Simulation summary

compound; symmetry; case; method; remark; result; measured
Al3 Cu1 Ir1 Ni1; P4mm; -; PBEsol; without LO-TO splitting; highest optical phonon frequency at Γ 402 cm⁻¹; -
F8 In1 Pd2; C2/m; uniaxially strained by +0.5% along [010]; rMS-RPBEl; -; electronic density of states near the Fermi level (within about 0.4 eV) 0.219 states/eV per atom; -
alpha-Ta2C; P-3m1; -0.8% biaxial strain in the (11-20) plane; r2SCAN; without LO-TO splitting; highest optical phonon frequency at Γ 673 cm⁻¹; -
Cu2 Mg1 Zn1; Fm-3m; -; LDA; -; B_0 117 GPa; -
Hg1 I4 Pb2; C2/m; -; r2SCAN; -; "average high-frequency dielectric constant 4.424; isotropically averaged refractive index n(λ → ∞) 2.103"; -
W2MoRu; Fm-3m; -; PET-OMAD-S (machine-learned potential); without LO-TO splitting; highest optical phonon frequency at Γ 215 cm⁻¹; -
As1 S2 Y3; P-3m1; -; r2SCAN+SOC; -; volume 22.3 Å³/atom; -
germanium; P21/m; -; PBEsol; -; electronic density of states near the Fermi level (within about 0.2 eV) 0.029 states/eV per atom; -
MgLaYAl; F-43m; -; LDA; -; "electronic density of states near the Fermi level (within about 0.2 eV) 0.728 states/eV per atom; average electron speed at the Fermi level 2.646 10⁵ m/s"; -
B4 Sc1 Ta1; P6/mmm; -; rev-vdW-DF2; -; electronic density of states near the Fermi level (within about 0.2 eV) 0.150 states/eV per atom; -
TlInZnSiTe4; I222; -; LAK; -; theoretical band gap 0.60 eV; -
Ca1 O6 Sn1 Ti2; Amm2; -; PET-OMAD-S (machine-learned potential); -; B_0 92 GPa; -
Mg1 Ni1 P1; P4/nmm; -; LAK; -; electronic density of states near the Fermi level (within about 0.2 eV) 0.506 states/eV per atom; -
SnB2O3F2; P31m; -; RPA@r2SCAN; -; ΔE_f -2.51 eV/atom; -
As1 Ga1 H1 Rb1; P3m1; -; r2SCAN; -; "density 4.211 g cm⁻³; average nearest-neighbor distance ⟨d_NN⟩ 2.107 Å; lattice parameter a 4.099 Å; c-axis length 6.264 Å; average distance from the Ga site to its first coordination shell 1.628 Å"; -
D019 Fe3Sn; P63/mmc; +5.4% shear, axes [11-20] and [0001]; PBEsol; -; net spin moment 1.64 μB per atom; unstrained Fe3Sn (P63/mmc): saturation moment per atom = 1.7 μB (single crystal, 2 K, SQUID magnetometry)